Task: estimate the r2SCAN meta-GGA result for the (010) surface of Y2Zn3 (Cmcm).
Answer: surface energy 0.9 J/m2

Q: What does r2SCAN meta-GGA give for a NiSiZr(201) slab (No. 62) (treated as non-magnetic)?
A: The work function is 3.8 eV.

Task: estimate the r²SCAN+U result for CoFe4O8Zn (No. 216).
Answer: largest atomic moment 4.01 μB, magnetisation 1.31 T and lead of parallel spins over the best other order -57 meV per magnetic atom
When Co0.5Zn0.5Fe2O4 (alloy, Fd-3m) is measured, the saturation moment per atom is 0.8286 μB (nanostructure, 4 K, VSM to 10 T).

Q: What does r²SCAN+rVV10 give for the (110) surface of chalcopyrite AgGaSe2 (I-42d)?
A: The semilocal electron affinity is 4.82 eV and the semilocal ionisation energy is 5.66 eV.

Q: What does r²SCAN+U with independent particles and HSE06's gap, at long wavelengths give for B2MnO4 (No. 14) (gap: HSE06, wavelength: 589, thickness: 500)?
A: The long-wave refractive index by independent particles is 1.76 and the long-wave birefringence by independent particles is 0.021.

Q: What does r2SCAN meta-GGA give for Ag5F8La (No. 119)?
A: The energy of formation is -2.1 eV/atom.

Q: What does r²SCAN, against HSE06's band edges give for sulfur at an interstitial site in HfO6Sr4 (No. 167)?
A: The defect's donor level, below the conduction-band bottom is 3.38 eV, the defect's acceptor level, above the valence-band top is 3.53 eV and the defect's deepest level, from the nearer band edge is 1.99 eV.

Task: estimate the r2SCAN meta-GGA result for an In9Ni4Y11(010) slab (No. 65).
Answer: surface energy 1.2 J/m2